Simulation summary

r2SCAN+D4 run on As3 Ga2 In3 Sb2 (Cm, monoclinic), neutral antisite In on the Sb sublattice (In_Sb) (next to 4 In), 30-atom cell, from the pure elements (remark: doubtful: it includes the strain energy of another functional's geometry) finished: formation energy = 1.21 eV
DFT-LDA run on (110)-oriented bcc Fe surface (Im3̄m, cubic), 3.9 Å film finished: work function = 5.20 eV; vs measured: work function 5.12 eV ((110) face)
PBEsol+D3(BJ) run on BiSbTe3 (R3m), sheet, 3 layers (remark: doubtful) finished: electron affinity = 4.56 eV
DFT (PBE) run on (100)-oriented Cu2 Pb1 S4 Zn1 surface (I4̄, tetragonal), 11.1 Å film finished: mean distance to the nearest neighbour = 2.290 Å, distance between the film's outermost nuclei = 11.05 Å, shortest distance between two atoms = 2.124 Å
DFT (PBEsol) run on (100)-oriented α-NbPd₃ surface, 5.8 Å film finished: mean distance to the nearest neighbour = 2.679 Å, distance between the film's outermost nuclei = 3.874 Å, shortest distance between two atoms = 2.651 Å
PET-OMAD-S (machine-learned potential) run on ordered Cd₀.₂₅Hg₀.₇₅Se (P4̄2m, tetragonal), Mg incorporated on the Hg sublattice (Mg_Hg) (site 2 of 2), under -0.5% of biaxial strain in the (001) plane, 1 in 12 finished: substitution energy = -1.98 eV
SevenNet-0+D3(BJ) (machine-learned potential) run on (001)-oriented cubic ZrOS surface, 8.5 Å film finished: surface energy = 1.63 J/m²
DFT (PBE) run on ordered GeS₀.₂Te₀.₈ (Cm, monoclinic) finished: calculated band gap = 0.58 eV